At the DFT-PBEsol level, monoclinic La4Bi3Te (space group P2/c, monoclinic) (-0.5% (100) biaxial strain) shows a density of electronic states g(E) within roughly 0.4 eV on either side of the Fermi level of 0.363 states/eV per atom, an elastic strain energy of 0.390 meV atom⁻¹ and a mean biaxial stress (tension positive) of -0.363 GPa. According to DFT-r2SCAN, orthorhombic MnAg2 (space group Pnma, orthorhombic) has a density of electronic states g(E) within roughly 0.4 eV on either side of the Fermi level of 0.402 states/eV per atom and a highest spin moment of any atom of 4.264 Bohr magnetons. According to DFT-HSE06, rhombohedral In3Se3S (space group R-3m, rhombohedral) has a density of electronic states g(E) within roughly 0.4 eV on either side of the Fermi level of 0.290 states/eV per atom. At the DFT-r2SCAN level, TiMo3S6Te2 (space group P3m1) shows a density of electronic states g(E) within roughly 0.4 eV on either side of the Fermi level of 0.220 states/eV per atom. According to BEEF-vdW, cubic CoCu3 (space group Pm-3m, cubic) (ferromagnetic alignment) has a density of electronic states g(E) within roughly 0.4 eV on either side of the Fermi level of 1.227 states/eV per atom, a spin polarisation near the Fermi level of -72.31 % and a highest spin moment of any atom of 1.436 Bohr magnetons. At the vdW-DF3-opt2 level, rhombohedral ordered ReS1.5Se0.5 (space group R3m, rhombohedral) (remark: doubtful: it relaxed to a cell whose proportions differ from the given one's by over 8%) shows a density of electronic states g(E) within roughly 0.4 eV on either side of the Fermi level of 0.817 states/eV per atom. At the DFT-PBEsol level, tetragonal ordered In2.5Ga0.5Te4 (space group I-4, tetragonal) shows a density of electronic states g(E) within roughly 0.4 eV on either side of the Fermi level of 0.281 states/eV per atom. At the HISS level, tetragonal La4AsS7 (space group P-4m2, tetragonal) shows a density of electronic states g(E) within roughly 0.4 eV on either side of the Fermi level of 0.146 states/eV per atom. According to DFT (LDA), V9Nb2 (space group C2/m) (at 9 GPa) has a density of electronic states g(E) within roughly 0.4 eV on either side of the Fermi level of 1.524 states/eV per atom. At the DFT-PBEsol level, zircon-type uranium(IV) silicate (remark: doubtful) shows a density of electronic states g(E) within roughly 0.4 eV on either side of the Fermi level of 0.954 states/eV per atom and a spin polarisation near the Fermi level of 99.15 %. At the DFT-r2SCAN level, Pb4Fe3O8Br (space group P4/mmm) (at 3 GPa) shows a density of electronic states g(E) within roughly 0.4 eV on either side of the Fermi level of 0.174 states/eV per atom, a spin polarisation near the Fermi level of -64.11 % and a highest spin moment of any atom of 4.085 Bohr magnetons. When Pb4Fe3O8Br (P4/mmm) at ambient pressure is measured, the ordered moment is 4.01 μB (for Fe, 10 K, neutron powder diffraction). According to DFT-r2SCAN, ZrTaGaC (space group P-3m1) (P-3m1 order with 0% unlike pairs) has a density of electronic states g(E) within roughly 0.4 eV on either side of the Fermi level of 0.338 states/eV per atom.